According to DFT (PBEsol), 211 MAX phase vanadium aluminum carbide (ε = +3% along [0001], all other strain components zero) has a computed band-gap energy of 0.00 eV. In experiments on unstrained V2AlC (MAX phase, P63/mmc), the band gap is 0 eV (a metal, no gap).
At the r2SCAN meta-GGA level, Ruddlesden-Popper Sr2TiO4 (I4/mmm) shows a computed band-gap energy of 2.43 eV. In the lab, it shows a band gap of 3.52 eV (powder, 295 K, diffuse reflectance).
According to HSEsol, ordered Ga0.5Al0.5As (P3m1, No. 156) (P3m1 site ordering, fraction of unlike pairs = 50%) has a computed band-gap energy of 1.49 eV.
At the r²SCAN+D4 level, In2AlSb3 (C2221, No. 20) shows a computed band-gap energy of 0.66 eV.
According to DFT (PBE), ordered Mo5Ge1.5Si1.5 (Fmm2, No. 42) (ε_[100] = -2.4%, uniaxial) has a computed band-gap energy of 0.00 eV.
At the HSEsol level, Pb2SnTiO6 (Pmm2, No. 25) shows a computed band-gap energy of 3.35 eV.
According to DFT (PBEsol), Ga6PAs5 (P3m1, No. 156) (biaxial ε∥ = -1.2%, (10-10) plane) has a computed band-gap energy of 0.49 eV.
According to DFT-LDA, AlB2-type tungsten diboride (P6/mmm, No. 191) has a computed band-gap energy of 0.00 eV. Experiment gives WB2 (P63/mmc) a band gap of 0 eV (metallic, no gap).
According to DFT (PBE), TiZnGa2 (P4/mmm, No. 123) (ε = +1.5% along [001], all other strain components zero) has a computed band-gap energy of 0.00 eV.
According to PW91, ordered Ti0.75Zr0.25O2 (Cmmm, No. 65) (lattice fixed to that of Hf3ZrO8) has a computed band-gap energy of 1.14 eV.
According to r²SCAN+rVV10, Ti5CoSb2 (I4/mcm, No. 140) (biaxial ε∥ = -3%, (100) plane) has a computed band-gap energy of 0.00 eV.
At the HSE06@PBE level, ordered W0.5Mo0.5O3 (Cmm2, No. 35) (at a pressure of 6 GPa) shows a computed band-gap energy of 2.65 eV.
At the DFT (PBE) level, pilsenite (Bi4Te3) (R-3m) (+3% biaxial strain in the (0001) plane) shows a computed band-gap energy of 0.00 eV.
According to MS2, Ti3Nb3Al2C4 (P-3m1) (+3% biaxial strain in the (10-10) plane) has a computed band-gap energy of 0.00 eV.
According to HSE06 hybrid DFT, SRO (SrRuO3) (I4/mcm, No. 140) (ε_[100] = +1.5%, uniaxial) has a computed band-gap energy of 0.00 eV. When unstrained SrRuO3 (Pnma) is measured, the band gap is 0 eV (a metal, no gap).
According to DFT-LDA, strontiofluorite (strontium fluoride) has a computed band-gap energy of 7.00 eV.